Simulation summary

Compound & Symmetry & System & Method & Remark & Result & lab value \\
\hline
UAu$_{2}$ & No. 65 & ε$_{biax}$ = +1% in the (001) plane & DFT (LDA) & - & net spin moment 0.00 μB/atom & - \\
C15H10O2 & P-1 & at 4.5 GPa & HSE06+D3 & - & cell parameter a 3.454 Å; b-axis length 8.928 Å; cell length c 14.19 Å; crystal density 1.750 g/cm³; nearest-neighbor distance averaged over all atoms 1.144 Å; shortest C nearest-neighbour distance 1.075 Å & C15H10O2 (P-1): a = 3.89, b = 9.384, c = 14.852 Å (single crystal, 296 K, single-crystal X-ray diffraction, on the paper's own axes) \\
In3AlP3As & Cm & -1.2% biaxial strain in the (010) plane & DFT (r2SCAN) & - & reciprocal of the direction-averaged inverse hole effective mass 0.222 m₀; ΔE vs. the undeformed cell 3.181 meV/atom; average in-plane stress (tensile positive) -1.718 GPa & - \\
TaSn$_{3}$S$_{2}$Se$_{6}$ & No. 10 & - & rev-vdW-DF2 & - & average DOS within approximately ±0.4 eV of the Fermi level 0.255 states/eV per atom & - \\
CrNi3 & Pmmm & +1.5% biaxial strain in the (001) plane, other dimensions held & optB86b-vdW & - & net spin moment 0.04 μB/atom & - \\
tungsten dioxide (WO$_{2}$) & No. 60 & at the lattice parameters of SnO$_{2}$ & DFT (r2SCAN) & - & optical reflectivity at a wavelength of 589 nm 44.12 %; real refractive index (589 nm) 3.083; Im(ñ) at 589 nm 2.324; real refractive index (193 nm) 1.870; Im(ñ) at 193 nm 1.042 & - \\
K$_{2}$AuCuSe$_{2}$ & No. 12 & - & DFT (r2SCAN) & - & bulk modulus K 19 GPa & - \\
TiSn$_{2}$S$_{4}$Se$_{2}$ & No. 12 & at the lattice parameters of ZrSn$_{2}$S$_{4}$Se$_{2}$ & DFT (LDA) & - & theoretical energy band gap 0.00 eV & - \\
ordered Hf$_{0.5}$Ti$_{0.5}$SeTe & No. 156 & under 1.5 GPa & rev-vdW-DF2 & - & average DOS within approximately ±0.2 eV of the Fermi level 0.360 states/eV per atom & - \\
iron(II) selenate (FeSeO$_{4}$) & No. 63 & - & DFT (r2SCAN) & not the ground state & volume per atom 11.6 A^3/atom & - \\
Zr$_{3}$Fe$_{2}$Cu & No. 65 & +2% (001) biaxial strain, out-of-plane dimension fixed & DFT (r2SCAN) & - & nearest-neighbor distance averaged over all atoms 2.758 Å; shortest Cu nearest-neighbour distance 2.802 Å; longest Cu bond length in the first coordination shell 3.285 Å & - \\
KAuH$_{3}$ & No. 139 & - & DFT (r2SCAN) & - & reciprocal of the direction-averaged inverse hole effective mass 0.270 m₀; arithmetic mean of the Voigt and Reuss shear moduli 13.08 GPa; Young's modulus (Voigt–Reuss–Hill average) 31.83 GPa; elastic constant C$_{11}$ 33.37 GPa; elastic constant C$_{12}$ 10.69 GPa & - \\